With PBEsol, we obtain for PtPd2In3 (space group P4/mmm) a mean atomic volume of 17.2 A^3/atom.

With PET-OMat-S (machine-learned potential), we obtain for Al3PAs2 (space group I-4m2) (at 3 GPa) a mean atomic volume of 21.8 A^3/atom.

In experiments on BeO (P63mc), the volume is 6.90 Å³/atom (diffraction). Calculations on BeO (space group I4/m) with PBEsol yield a mean atomic volume of 8.0 A^3/atom.

With GAM, we obtain for BaRuAsO6 (space group P312) (remark: not the ground state) a mean atomic volume of 14.8 A^3/atom.

In the lab, Pd3Sn (Pm-3m) shows a volume of 15.61 Å³/atom (diffraction). With r²SCAN, we obtain for Pd3Sn (space group Pmmn) a mean atomic volume of 16.0 A^3/atom.

Experiment gives unstrained CdF2 (Fm-3m) a volume of 13.03 Å³/atom (diffraction). Calculations on cubic CdF2 (ε_[111] = -2.25%, uniaxial) with PET-MAD-S 1.6 (machine-learned potential) yield a mean atomic volume of 12.9 A^3/atom.

Calculations on AgGeSeS2 (space group C2/m) with r2SCAN+D3(BJ) yield a mean atomic volume of 23.0 A^3/atom.

With PBEsol, we obtain for ZrTi2CuIn2 (space group I4/mmm) a mean atomic volume of 17.8 A^3/atom.

Calculations on Pt4AgTi5 (space group Pmmm) with HSE06 yield a mean atomic volume of 15.5 A^3/atom.

Calculations on W2MoS5Te (space group Cm) with r2SCAN+D3(BJ) yield a mean atomic volume of 19.5 A^3/atom.

With r²SCAN, we obtain for ZnCdSe2 (space group Pmc21) a mean atomic volume of 25.6 A^3/atom.

With r²SCAN, we obtain for KAlS2 (space group I-4m2) a mean atomic volume of 22.6 A^3/atom.

With vdW-DF3-opt2, we obtain for CaHOF (space group R3m) a mean atomic volume of 13.5 A^3/atom.

In experiments on ZnP2 (P41212), the volume is 19.99 Å³/atom (diffraction). With LDA, we obtain for ZnP2 (space group Pna21) a mean atomic volume of 18.9 A^3/atom.

Calculations on Ba4BiTaO8 (space group Cmmm) with r2SCAN+D3(BJ) yield a mean atomic volume of 17.6 A^3/atom.

Calculations on Sr4CdHgAs4 (space group Cm) (-0.5% biaxial strain parallel to (001)) with HSE06 yield a mean atomic volume of 28.9 A^3/atom.

With PBE0, we obtain for Sn3Ge3Se2Te4 (space group Cm) a mean atomic volume of 29.0 A^3/atom.

Calculations on Zn2AgGa (space group P4/mmm) with r²SCAN yield a mean atomic volume of 15.8 A^3/atom.

Calculations on ScGaS3 (space group P21/m) with r2SCAN+D3(BJ) yield a mean atomic volume of 22.5 A^3/atom.

Calculations on Ni2CoIn3 (space group Cmmm) with MACE-MPA-0 (machine-learned potential) yield a mean atomic volume of 17.6 A^3/atom.

Calculations on Sc2In2N (space group R-3m) with optPBE-vdW yield a mean atomic volume of 19.4 A^3/atom.

In experiments on Au (P63/mmc), the volume is 17.77 Å³/atom (diffraction). Calculations on 2H-Au with r²SCAN yield a mean atomic volume of 17.6 A^3/atom.

Calculations on Sc4RhPd3 (space group P4/mmm) with MACE-MPA-0 (machine-learned potential) yield a mean atomic volume of 17.8 A^3/atom.

With r2SCAN+SOC, we obtain for Nb3Pd (space group Cmmm) a mean atomic volume of 17.1 A^3/atom.